DFT results

## NbO₆Pb₂Zr (#123), -2.4% [100] uniaxial strain
PET-OMAD-S (machine-learned potential) results
average volume per atom: 13.6 Å³ per atom

## CdO₆SnTi₂ (#146), +5.4% [0001]/[11-20] shear strain
DFT-PBEsol results
mean nearest-neighbor separation: 1.957 angstrom
shortest center-to-vertex distance in the Ti coordination polyhedron: 1.875 angstrom
first-shell Ti bond distance (max.): 2.117 angstrom

## AgFe₆Sn₄ (#166)
DFT-PBEsol results
crystal density: 9.038 g/cm³
mean nearest-neighbor separation: 2.543 angstrom
length of lattice vector a: 5.321 angstrom
cell length c: 20.63 angstrom
mean distance between the silver site and the 2 closest atoms: 2.612 angstrom

## LiNiO₂ (#123)
LAK results
D(E) averaged from about 0.2 eV below to about 0.2 eV above EF: 0.550 states/eV per atom
mean Fermi speed: 3.850 10⁵ m/s

## Li₂Se₂V (#115), P-4m2-ordered, unlike-pair fraction 33%
DFT-PBE results
net magnetic moment μ: 0.60 μB per atom

## tetragonal BMo, +2% [110] uniaxial strain
DFT-PBEsol results
average volume per atom: 10.3 Å³ per atom
experimental value: unstrained BMo (I41/amd): volume = 10.23 Å³/atom (diffraction)

## O₆RuSr₂Ti (#123)
DFT-PBEsol results
D(E) averaged from about 0.2 eV below to about 0.2 eV above EF: 0.343 states/eV per atom

## AuInS₂ (#12)
DFT-PBE results
length of lattice vector a: 6.898 angstrom
b-axis lattice constant: 3.783 angstrom
cell length c: 7.300 angstrom
crystal density: 7.426 g/cm³
mean nearest-neighbor separation: 2.601 angstrom
lattice angle β of the conventional cell: 118.0 °

## As₂Mg₃O₂Sn₂ (#139)
DFT-PBE results
remark: doubtful: it includes the strain energy of another functional's geometry
ΔHf: -0.87 eV/atom

## CdO₆Zn₅ (#8), -1% [100] uniaxial strain
DFT-PBE results
hole effective mass (harmonic mean over directions): 0.309 m_0
strain energy per atom: 0.463 meV atom⁻¹
σ (uniaxial, tension positive): -1.008 GPa

## ordered Cd₀.₅Mg₀.₅S₀.₇₅Te₀.₂₅ (#47), at 8 gigapascals
DFT-r2SCAN results
first-shell Cd bond distance (max.): 2.810 angstrom
volume strain εV: -8.702 %

## As₃BiCo₂Ni₂ (#25), at 20 gigapascals
DFT-PBEsol results
length of lattice vector a: 3.536 angstrom
b-axis lattice constant: 4.860 angstrom
cell length c: 6.208 angstrom
crystal density: 10.41 g/cm³
mean nearest-neighbor separation: 2.323 angstrom
mean distance between the bismuth site and the 6 closest atoms: 2.490 angstrom